First-principles data

Compound, Symmetry, System, experiment, Theory, Formation energy from the elements [eV/atom]
ScSbSe2, "P21/m, #11", -, -, r2SCAN+rVV10, -1.24
ZrBe4N4, "I4/m, #87", -, -, r²SCAN, -1.22
Cu4I3Br, "I-42m, #121", -, -, r²SCAN, -0.23
AuCuGeSe3, "P21/c, #14", -, -, r2SCAN+rVV10, -0.18
AlSi2Bi, Pm, -, -, r2SCAN+rVV10, 0.07
SnCu3Te4, "I-42m, #121", nonmagnetic calculation, -, r2SCAN+rVV10, -0.16
gamma-FeO2H, "Cmc21, #36", -, "formation enthalpy -549.6 kJ/mol (at 298 K, by acid-solution calorimetry)", r2SCAN+U+rVV10, -1.46
SbI3F6, "C2, #5", -, -, optB86b-vdW, -1.54
Bi3GaTe6, P-3m1, -, -, r2SCAN+rVV10, -0.16
Ni5MgAs4, "I41md, #109", -, -, r2SCAN+rVV10, -0.30
Pd15Ni2Sr7, "P-3m1, #164", -, -, GGA-PBEsol, -0.52
Ag4CaO3, "P-1, #2", -, -, r²SCAN, -0.90
FePd7, I4/mmm, -, -, r²SCAN, -0.11
Ni3Ta5Ba, "R-3m, #166", -, -, r²SCAN, 0.38
Mg2BaP2, "I4/mmm, #139", -, -, HSEsol, -1.04
Hf4PtSi5, C2/m, -, -, r²SCAN, -0.81
V2Mg3O5, "C2/m, #12", -, -, r2SCAN+U, -2.68
ErFe4Si2, Pnnm, -, -, r²SCAN, -0.41
GeWO5, "P-1, #2", -, -, r2SCAN+rVV10, -2.11
Nb2VO3, P4/mmm, -, -, r2SCAN+rVV10, -2.24
Zr2PON, "P63mc, #186", -, -, r2SCAN+rVV10, -2.27
Sc2MoO5, C2/m, -, -, r²SCAN, -3.14
Sr2Ti2AsF5, P2/c, -, -, r2SCAN+U, -3.12
LiRbSe, "P4/nmm, #129", -, -, r²SCAN, -1.38
WIr2O6, "P321, #150", -, -, B3LYP, -1.43
MoTa2N5, "Pnma, #62", -, -, r²SCAN, -0.79
ZrAu2OSe4, "P21/m, #11", -, -, r2SCAN+rVV10, -0.98
TiLi3RbS4, "P21/m, #11", -, -, HSEsol, -1.48
CoZn2CaTe4, "Pnma, #62", -, -, r²SCAN, -0.64
ZrN2O5, C2/m, -, -, r2SCAN+rVV10, -1.45
NbGe5, "Pmma, #51", -, -, r²SCAN, 0.17
Bi4As2S3, "C2/m, #12", -, -, r2SCAN+rVV10, -0.23